First-principles data

formula  symmetry  case  functional  remark  result  expt.
Mg2 Se3 Sn2 Te1  Cm  -  PET-OMAD-S (machine-learned potential)  -  bulk modulus 50 GPa  -
Ba6 Cd2 In3 Na1  Immm  biaxial ε∥ = +2%, (010) plane  N12  -  theoretical band gap 0.00 eV  -
Hf2 N2 S1  P-3m1  uniaxial strain ε = +2.25% along [0001]  r2SCAN meta-GGA  -  energy relative to the unstrained cell 5.226 meV/atom; uniaxial stress, positive in tension 5.397 GPa  -
Mo3 Se8 W1  P-6m2  uniaxial strain ε = -1.5% along [11-20]  r²SCANh  -  theoretical smallest direct gap 1.820 eV  -
Br6 Rb1 V1  C2/m  -  vdW-DF-cx  doubtful: the gap is so narrow that the bands may be inverted  hole mass (harmonic mean over directions) 0.721 m_e  -
ScZn3  Fm-3m  -  r2SCAN meta-GGA  -  volume 15.6 Å³ per atom  -
Cs1 Li1 Se1  P4/nmm  -  GW (G0W0@PBE)  -  theoretical smallest direct gap 3.885 eV  -
Ga2 O3  R-3  -  HSE06 hybrid DFT  -  theoretical band gap 4.61 eV  Ga2 O3 (C2/m): band gap = 4.9 eV (direct)
beta-PbO2  -  under biaxial strain of +2.4% in the (100) plane, other dimensions fixed  HSE12s  -  energy relative to the unstrained cell 18.79 meV/atom; mean in-plane stress, positive in tension 8.695 GPa  -
Mo1 V1  Pm-3m  -  PET-OMAD-S (machine-learned potential)  -  bulk modulus 215 GPa  -
H6 K2 Na1 Rh1  P-3m1  -  HSE06 hybrid DFT  -  bulk modulus 14 GPa  -
Au3 Fr1 S2  P-3m1  -  GGA-PBEsol  without LO-TO splitting  highest zone-center phonon 338 cm⁻¹  -
Ag1 Pd1 Sc4  Cmmm  -  r2SCAN meta-GGA  -  density of states within about 0.2 eV of the Fermi level 1.503 states/eV per atom  -
Ba2PtAu  Amm2  at 1.5 GPa  N12  -  volume 30.0 Å³ per atom  -
TaMoZnPt  Pmmm  -  GGA-PBEsol  -  bulk modulus 228 GPa  -
Nb1 O5 V1  P21/m  -  SCAN+rVV10  doubtful: the cell isn't fully relaxed  hole mass (harmonic mean over directions) 2.233 m_e; energy of mixing from V2O5 and Nb2O5 in the P21/m structure 33.17 meV/atom  -
GaAl2N3  Imm2  -2% biaxial strain in the (001) plane  GLLB-SC  -  theoretical band gap 5.22 eV  GaAl2N3 (alloy, P63mc): band gap = 4.87 eV (film, optical transmittance and reflectance)
Hf1 Sn1 Ti2  Pmmm  -  r2SCAN meta-GGA  -  density of states within about 0.2 eV of the Fermi level 0.986 states/eV per atom; mean Fermi velocity 2.868 10⁵ m/s; Drude plasma energy (mean over directions) 3.776 eV; resistivity times mean free path, ρλ (mean over directions) 12.65 10⁻¹⁶ Ω m²  -
Br1 Cl3 Li3 Na1  Pm-3m  -  GGA-PBEsol  -  formation energy -1.80 eV per atom  -
Nb1 Pd2 V1  P4/mmm  lattice fixed to that of TaNbPd2  GGA-PBEsol  -  lowest optical phonon at the zone centre (negative if imaginary) 89.93 cm⁻¹  -
Al4 In1 P5  I-4  -  DFT-LDA  doubtful  electron effective mass 0.32 electron masses  -
Al2 In1 N3  P3m1  biaxial ε∥ = +0.75%, (10-10) plane  r2SCAN meta-GGA  -  volume 12.2 Å³ per atom  -
Ge7 Sn1  P-4m2  -  MACE-MPA-0 (machine-learned potential)  without LO-TO splitting  highest zone-center phonon 260 cm⁻¹  Ge0.875Sn0.125 (alloy, diamond cubic, biaxially strained, Fd-3m): highest zone-centre phonon = 291.1 cm⁻¹ (film, 300 K, Raman spectroscopy)
Rb4 S1 Se1  P4/mmm  -  PET-MAD-S 1.6 (machine-learned potential)  -  volume 41.0 Å³ per atom  -